r²SCAN run on orthorhombic ThBi (Imma), substitutional Sb impurity at the Bi site (next to 4 Bi and 8 Th), substituted fraction x = 1/16 finished: mean density of states in a window of roughly ±0.4 eV centred on E_F = 0.922 states/eV per atom
SevenNet-l3i5 (machine-learned potential) run on monoclinic Ta2CrFeRu2 (C2/m) finished: G_Hill = 51.71 GPa, Hill Young's modulus E_H = 142.9 GPa, maximum zone-centre phonon frequency ω_max of the modelled cell = 289.1 1/cm, Voigt-Reuss-Hill Poisson ratio ν_VRH = 0.382, longitudinal sound velocity v_l (polycrystalline) = 4.593 km/s, transverse elastic wave velocity in the polycrystal = 2.006 km/s
M05-2X run on monoclinic Cr2CuAgSbS6 (C2) finished: largest on-site spin moment = 3.138 μB
HSE06 run on beta-MgMoO4, substitutional Ag impurity at the Mg site (site 1 of 2), substituted fraction x = 1/4 finished: calculated largest spacing between adjacent energy levels near the Fermi level = 2.475 eV, calculated energy of the lowest unoccupied state relative to the highest occupied state = 1.771 eV, net spin magnetic moment per cell = 1 μB, largest on-site spin moment = 0.556 μB; vs lab value: undoped MgMoO4 (C2/m): band gap = 4.97 eV (single crystal, optical absorption edge)
r²SCAN run on AgZn2AlSe4 (I-42m), (100) surface, 8.6 Å film finished: ionization potential (IP) = 6.0 eV
r²SCAN run on Sc2PAs (P63/mmc) finished: formation energy = -1.6 eV atom⁻¹
HSE06 run on orthorhombic CoRu3Ni3 (Imm2) (remark: doubtful: the cell isn't fully relaxed) finished: calculated energy gap = 0.0 eV
r²SCAN run on orthorhombic SrCaInN (Cmcm), substitutional Mg impurity at the Ca site, substituted fraction x = 1/8 finished: length of lattice vector a = 3.641 Å, lattice constant b = 21.74 Å, unit-cell parameter c = 4.877 Å, avg. dopant–NN distance (4 neighbors) = 2.275 Å, ΔV_atom/V_atom = -1.042 %
PBEsol run on cubic LaYNiCu(110) surface (F-43m), d_slab = 4.9 Å finished: mean density of states in a window of roughly ±0.2 eV centred on E_F = 0.880 states/eV per atom
r²SCAN run on half-Heusler VRuSb(110) surface, d_slab = 12.7 Å finished: mean nearest-neighbour distance = 2.469 Å, height difference between the highest and lowest nuclei in the film = 11.18 Å, min. internuclear distance = 2.272 Å
HSE06 run on HgZn4Se2Te3 (R3m), (11-20) surface, 4.2 Å film finished: electron affinity χ = 3.1 eV
PBEsol run on tetragonal FeIr2Al4 (P4/mmm) finished: average volume per atom = 14 Å³ per atom
optPBE-vdW run on tetragonal CeOBiS2 (P4/nmm) finished: total magnetic moment per atom = 0.1 μB per atom
SG4 run on monoclinic Ag5Au3CuSn2 (Cm) finished: mean density of states in a window of roughly ±0.4 eV centred on E_F = 0.330 states/eV per atom
r2SCAN+rVV10 run on tetragonal Na2BeGeSe4 (I-4), neutral Na monovacancy (site 2 of 2), 32-atom supercell, referenced to the pure elements finished: defect formation energy = 3.3 eV
OFR2 run on Ta4Cr3 (Cmmm), Nb substituting for Ta (15-fold site), 1 in 16 finished: mean density of states in a window of roughly ±0.4 eV centred on E_F = 0.845 states/eV per atom
HSE06 run on hexagonal HfRh6Si4 (P-6m2), neutral Si monovacancy (9-fold site), 33-atom supercell, referenced to the pure elements (remark: doubtful: it includes the strain energy of another functional's geometry) finished: defect formation energy = 4.4 eV
r²SCAN run on tetragonal GeSi4 (I-4m2), substitutional P impurity at the Ge site, substituted fraction x = 1/10 finished: length of lattice vector a = 3.868 Å, unit-cell parameter c = 27.35 Å, avg. dopant–NN distance (4 neighbors) = 2.343 Å, ΔV_atom/V_atom = -0.750 %
r²SCAN run on YZrCu2Ga2 (P-6m2), (11-20) surface, 4.2 Å film finished: mean density of states in a window of roughly ±0.2 eV centred on E_F = 1.143 states/eV per atom
PBEsol run on Heusler MnCo2Si (Fm-3m), substitutional Ca impurity at the Co site, substituted fraction x = 1/16 finished: substitutional energy = 4.1 eV
r²SCAN run on tetragonal Sc4BBi2 (I4/mmm) finished: length of lattice vector a = 4.606 Å, unit-cell parameter c = 15.10 Å
r2SCAN+D3(BJ) run on monoclinic MgCd2Cl6 (C2/m) finished: average volume per atom = 24 Å³ per atom
PBEsol run on monoclinic CoAg2CuSn4 (P2/m), neutral Co-on-Sn antisite defect (6-fold site), 32-atom supercell, referenced to the pure elements finished: defect formation energy = 2.1 eV
PBEsol run on cubic YAuCuIn (F-43m) finished: mean density of states in a window of roughly ±0.2 eV centred on E_F = 0.375 states/eV per atom, Fermi-surface average of v_F = 7.122 10⁵ m/s, G_Hill = 29.20 GPa, Hill Young's modulus E_H = 80.01 GPa, C11 = 127.9 GPa, C12 = 90.12 GPa